crystal, space group, system, theory, theoretical energy band gap [eV], measured
GaS, R-3m, "-3% uniaxial strain along [11-20], other dimensions held", r2SCAN+D3(BJ), 1.93, "GaS (3-layer polytype, R-3m): band gap 2.55 eV (film, room-temperature photoluminescence)"
MgBaOS, P63mc, -, HISS+SOC, 5.22, -
AlPd3, Pm-3m, lattice fixed to that of Pd3In, DFT-HSE06, 0.00, -
CuGeF6, P-1, -, GW (G0W0 from r2SCAN), 5.62, -
HfZrO4, I-4m2, -0.75% biaxial strain in the (001) plane, DD-r2SCANH, 6.80, -
anti-NiAs-type NbN, -, (11-20) plane strained biaxially by +0.5%, DFT-HSE06, 0.00, "unstrained NbN (Fm-3m): band gap 0 eV (a metal, no gap)"
TaInO4, Cmmm, -, PBEsol0, 4.76, -
Pb2La, I41/amd, -, DFT-HSE06, 0.00, -
SiGe, P3m1, under an applied pressure of 3 GPa, GW (G0W0 from PBEsol), 0.91, "Si0.5Ge0.5 (alloy, amorphous): optical gap 1.43 eV (film, hydrogenated a-Si,Ge:H, about 50 at.% Ge, magnetron sputtered, Tauc plot)"
Mo4Se5Te3, P3m1, -, DFT-HSE06, 0.69, -
Ti3C2Ge MAX phase, -, (0001) plane strained biaxially by -0.8%, r2SCAN+SOC, 0.00, "unstrained Ti3C2Ge (MAX phase, P63/mmc): band gap 0 eV (a metal, no gap)"
Ga3Sc2La, P4/mmm, (001) plane strained biaxially by +1.6%, rev-vdW-DF2, 0.00, -
TiWSiGe3, C2, -, DFT-PBEsol, 0.00, -
In2SeBr3Cl, Fmm2, -, DFT-HSE06, 2.10, -
Cu2SbNS8, C2, -, DD-r2SCANH, 1.60, -
ZrCu2Se3, C2/m, -, DFT-r2SCAN, 0.56, -
Zn3CdMg2Te6, P3m1, -, HSEsol, 0.00, -
RhNaS2, R-3m, -, DFT-HSE06, 2.02, -
AgYCaSrSe4, P2/m, -, PBE0, 2.51, -
Zn2SSe, P3m1, -, DFT-r2SCAN, 2.09, -
Zn2LaBaSi2, P-3m1, (0001) plane strained biaxially by -2%, DFT-PBEsol, 0.00, -
Hf3TiO8, C2/m, "-2.4% biaxial strain in the (001) plane, other dimensions held", DFT-HSE06, 4.46, -
NbAgRb2O4, I-42m, lattice fixed to that of Rb2KNbO4, DFT-r2SCAN, 2.22, -
In3GaP2Sb2, C2, +2% biaxial strain in the (100) plane, evGW@r2SCAN, 0.70, -
SnMgPb2Te4, P2/m, -, DFT-HSE06, 0.41, -
Zn4CdSe4Te, R3m, -, LAK, 0.53, -
zinc-blende MgTe, -, -, DFT-HSE06, 3.28, band gap 3.6 eV
AgFeS2, I-4, -, DFT-HSE06, 1.91, "AgFeS2 (I-42d): band gap 0.88 eV (nanostructure, optical measurements on nanowire ensembles)"
PtMoNb2, P4/mmm, lattice fixed to that of Nb2MoCu, r2SCAN-L, 0.00, -
Zr4YO9, P1, under an applied pressure of 5 GPa, DFT-PBEsol, 0.00, -
BiBa2K2Sb, P-4m2, (100) plane strained biaxially by -0.75%, DFT-r2SCAN, 1.32, -
tetragonal YC2, -, -2% strain applied along the [110] axis, HISS, 0.00, "unstrained YC2 (CaC2 type (C11a), body-centred tetragonal, I4/mmm): band gap 0 eV (a metal, no gap)"